Calculated properties

We ran r2SCAN+rVV10 on I6YZr in P2/m and found that its net magnetization is 0.00 μB per atom.
When Sr2Zn2Sb3As in I4mm is calculated with r2SCAN+rVV10, the mean atomic volume is 26.1 A^3/atom.
We ran r2SCAN on B4UV in Pbam and found that its ΔE_f is -0.69 eV atom⁻¹.
We ran PBE on IrMoP in P-62m and found that its calculated density is 12.48 g/cm^3, its energy relative to the most stable decomposition products is 65 meV/atom, its cohesive energy is 6.21 eV atom⁻¹ and its DOS at E_F is 0.29 per eV per atom.
When RbFe(O2)(S2O6) in P2/m is calculated with r2SCAN+U, the net magnetization is 0.00 μB per atom.
When Mn2O12Re2Sr3 in P21 is calculated with r2SCAN+U, the maximum local magnetic moment is 4.06 Bohr magnetons, the saturation magnetization is 0.00 T and the FM stabilisation energy against the most favourable competing order is -17 meV per magnetic atom.
We ran r2SCAN on AuF4Rb2 in I4/mmm and found that its maximum local magnetic moment is 0.57 Bohr magnetons, its saturation magnetization is 0.08 T, its Fermi-level spin polarization magnitude is 87 % and its FM stabilisation energy against the most favourable competing order is 0.0 meV per magnetic atom.
When BeGeN2 in Pna21 (start: r²SCAN) is calculated with GW (G0W0 from r2SCAN), the calculated VBM–CBM gap is 5.53 eV. As measured, BeGeN2 (Pmc21) has a band gap of 4.9 eV (powder, diffuse reflectance).